[DFT (PBEsol)] hafnium selenide HfSe2 [Pca21]: directional harmonic mean hole mass ⟨1/m_h*⟩⁻¹ = 0.247 m_0
[r2SCAN+D3(BJ)] TiSe2 [R-3m]: lattice parameter a = 3.535 Å, lattice parameter c = 18.68 Å, calculated density = 5.071 g/cm³, average distance from each atom to its closest neighbor = 2.547 Å [experiment: TiSe2 (hexagonal, P-3m1): density 5.26 g/cm³]
[SCAN+rVV10] magnesium oxide MgO [Pm-3m]: atomic volume = 8.9 Å3/atom [experiment: MgO (Fm-3m): volume 9.34 Å³/atom (diffraction)]
[DFT (r2SCAN)] rock salt GaTe, +1.5% uniaxial strain along [001]: calculated density = 6.468 g/cm³, average distance from each atom to its closest neighbor = 2.918 Å, shortest Te–neighbor distance in the first coordination shell = 2.918 Å, first-shell Te bond distance (max.) = 2.974 Å, strain averaged over the two transverse directions = -0.404 % [experiment: unstrained GaTe (monoclinic, C2/m): density 5.44 g/cm³]
[hybrid DFT (HSE06)] HfZrSe2Te2 [P2/m], +3% uniaxial strain along [100], other dimensions held: calculated VBM–CBM gap = 0.00 eV
[GFN1-xTB (tight binding)] Si2CN4 [Aea2] (remark: doubtful): directional harmonic mean hole mass ⟨1/m_h*⟩⁻¹ = 2.676 m_0
[DFT (PBEsol)] zirconium tungsten carbide Zr4WC4 [I4/m]: second-order elastic constant C33 = 433.6 GPa, second-order elastic constant C44 = 116.2 GPa, Poisson's ratio (Voigt–Reuss–Hill average) = 0.225, polycrystalline longitudinal sound velocity = 7.083 km/s, transverse acoustic velocity v_T in polycrystalline form = 4.221 km/s, Debye temperature Θ_D from the average sound velocity = 586.7 K
[DFT (r2SCAN)] Pt-Al-Ga compound PtAl4Ga [P4/mmm]: calculated density = 5.845 g/cm³, average distance from each atom to its closest neighbor = 2.551 Å, lattice parameter a = 4.201 Å, lattice parameter c = 6.001 Å, mean bond length between the Ga site and its 8 nearest neighbours = 2.629 Å
[PET-OMat-S (machine-learned potential)] copper silver antimonide Cu2AgSb [P4/mmm]: second-order elastic constant C44 = 24.20 GPa, Poisson's ratio (Voigt–Reuss–Hill average) = 0.384, polycrystalline longitudinal sound velocity = 3.748 km/s, transverse acoustic velocity v_T in polycrystalline form = 1.627 km/s, Debye temperature Θ_D from the average sound velocity = 214.9 K
[MS0] titanium vanadium nickel silicide TiVNi2Si4 [P4/mmm], P4/mmm order with 67% unlike pairs (remark: doubtful: it includes the strain energy of another functional's geometry): relative energy vs. the P4/mmm ordering with 33% heteroatomic pairs = 12.93 meV atom⁻¹
[DFT (PBEsol)] titanium gallium nitride Ti3GaN2 [P63/mmc]: bulk modulus B = 195 GPa
[r2SCAN+D3(BJ)] C4H21NO6 [P21/m], at 0.5 GPa (remark: doubtful: two programs disagree under rVV10): lattice parameter a = 7.339 Å, cell length b = 7.842 Å, lattice parameter c = 8.412 Å, ΔV/V_0 = -3.039 % [experiment: C4H21NO6 (P21/m): a = 7.861, b = 8.145, c = 8.684 Å (single crystal, 190 K, single-crystal X-ray diffraction, on the paper's own axes)]
[DFT (r2SCAN)] K4Sn4As2BiSb [I4mm]: atomic volume = 35.9 Å3/atom
[DFT (r2SCAN)] cesium mercury zinc arsenide CsHgZn3As3 [Pmm2]: calculated density = 6.330 g/cm³, average distance from each atom to its closest neighbor = 2.717 Å, lattice parameter a = 4.245 Å, cell length b = 4.354 Å, lattice parameter c = 10.71 Å, mean bond length between the Hg site and its 9 nearest neighbours = 2.930 Å
[PET-OMat-S (machine-learned potential)] U-Mn-Sn compound UMn2Sn2 [I4/mmm] (remark: not the ground state; doubtful: it relaxed to a cell whose proportions differ from the given one's by over 8%): second-order elastic constant C11 = 27.61 GPa, second-order elastic constant C12 = 50.62 GPa, second-order elastic constant C13 = 38.63 GPa, second-order elastic constant C33 = 85.48 GPa, second-order elastic constant C44 = 2.13 GPa
[WC] lead zirconium titanium oxide Pb3ZrTi2O9 [Cmmm], at 6 GPa: calculated minimum direct energy gap = 2.059 eV
[DFT-LDA] vanadium telluride VTe2 [Pa-3]: transverse acoustic velocity v_T in polycrystalline form = 2.473 km/s, Debye temperature Θ_D from the average sound velocity = 283.3 K
[DFT (r2SCAN)] Ti2Hf3C2N3 [R3m] (remark: doubtful: it includes the strain energy of another functional's geometry): E_form = -1.66 eV per atom
[DFT (r2SCAN)] SnSiGeO6 [P1], +1.6% biaxial strain in the (010) plane: atomic volume = 14.6 Å3/atom
[r2SCAN+D3(BJ)] Ar [R-3m], at 2 GPa: atomic volume = 28.8 Å3/atom
[PBEsol+D3(BJ)] Ag2SiTe3 [Cc]: calculated minimum direct energy gap = 0.274 eV
[B1WC] Zn2Ag3CuSi2S8 [P1], -1% uniaxial strain along [010]: calculated VBM–CBM gap = 2.44 eV
[WC] cubic perovskite NbKO3, at 16 GPa (remark: doubtful): directional harmonic mean hole mass ⟨1/m_h*⟩⁻¹ = 1.375 m_0
[HISS] mercury bismuth oxide HgBi2O4 [C2/m]: calculated VBM–CBM gap = 3.61 eV
[DFT (r2SCAN)] hafnium scandium copper silicide HfScCu2Si2 [P21/m], -2.4% biaxial strain in the (100) plane: calculated VBM–CBM gap = 0.00 eV
[DFT-LDA] C2H2N2O [Pnma]: atomic volume = 9.9 Å3/atom
[hybrid DFT (HSE06)] magnesium scandium manganese sulfide Mg2Sc3MnS8 [R-3m], at 3 GPa: total magnetic moment per atom = 0.29 μ_B/atom
[PET-MAD-S 1.6 (machine-learned potential)] AlInPSb [P-4m2], on the lattice of InGaPSb: second-order elastic constant C44 = 37.71 GPa, Poisson's ratio (Voigt–Reuss–Hill average) = 0.289, polycrystalline longitudinal sound velocity = 4.649 km/s, transverse acoustic velocity v_T in polycrystalline form = 2.533 km/s, Debye temperature Θ_D from the average sound velocity = 279.9 K
[hybrid DFT (HSE06)] NpI3 [P63/m] (remark: not the ground state): atomic volume = 38.5 Å3/atom
[hybrid DFT (HSE06)] lithium chromium oxide LiCrO2 [C2/m]: calculated VBM–CBM gap = 4.67 eV
[hybrid DFT (HSE06)] Au3PTe2S2 [Pc]: calculated minimum direct energy gap = 1.135 eV
[DFT (PBEsol)] yttrium iron sulfide YFe2S6 [P-31m]: total magnetic moment per atom = 0.08 μ_B/atom